1. BaZn2GaP [I4mm], neutral vacancy on the P sublattice (V(P)), 25-atom supercell: HSE DOS within ~0.4 eV of E_F 0.205 states/eV per atom
2. TiPd14Sn [P4/mmm]: HSE DOS within ~0.4 eV of E_F 0.626 states/eV per atom
3. CsRbV2N4 [F-43m]: PET-OMAD-S (machine-learned potential) ΔE_f -0.9 eV/atom
4. La2Pt4AlSi3 [C222], Pb substituting for Si (4-fold site), 1 in 9: HSEsol DOS within ~0.4 eV of E_F 0.393 states/eV per atom
5. HfSn3S3Se5 [P3m1], Cl substituting for S (site 3 of 3), 1 in 9: DFT-LDA (remark: doubtful) net spin magnetisation per cell 0.015 μ_B, maximum site-projected spin moment 0.001 μ_B
6. Ta3B2 [P4/mbm], substitutional Sb impurity at the Ta site (Sb(Ta)) (12-fold site), 1-in-18 replacement: r²SCAN energy of substitution 3.2 eV
7. CsAlCl4 [Pnma]: PET-OMat-S (machine-learned potential) atomic volume 35 Å³ per atom; vs measured: volume 32.35 Å³/atom (diffraction)
8. Pd2AuSn4 [R-3m], (10-11) surface, 11.2 Å film: r2SCAN+SOC DOS within ~0.2 eV of E_F 0.309 states/eV per atom
9. LaIr2Al2, (100) film, about 8 Å thick (on the ordered crystal's own axes), with Ga for the outermost Al: HISS WF 4.0 eV
10. Cs2SeF2Cl4 [I4/mmm], substitutional Br impurity at the Cl site (Br(Cl)), 1-in-16 replacement: HSE calculated largest E_g near the Fermi energy 3.377 eV, calculated E_LUMO − E_HOMO 3.377 eV
11. La3Te2S [P-3m1], substitutional Br impurity at the Te site (Br(Te)), 1-in-8 replacement: r2SCAN+SOC (remark: doubtful: it includes the strain energy of another functional's geometry) energy of substitution 0.5 eV
12. Ti2RuNi2Al5(101) slab [P4/mmm], 5.7 Å thick layer: r²SCAN mean NN distance 2.517 Å, distance between the top and bottom atomic planes of the slab 5.625 Å, minimum interatomic distance 2.394 Å
13. Zr3Fe2Cu(101) slab [P4/mmm], 8.9 Å thick layer: EAM (force field) surface energy γ 2.5 J/m^2
14. Ru2O5 [C2/c]: BLYP DOS within ~0.4 eV of E_F 0.641 states/eV per atom
15. Ge3Te4 [R-3m], Pb substituting for Ge (site 1 of 2), 1 in 12: HSE (remark: doubtful: it includes the strain energy of another functional's geometry) energy of substitution -0.1 eV
16. HfRuCoAl [F-43m], Ga substituting for Al, 1 in 8: r²SCAN energy of substitution 0.5 eV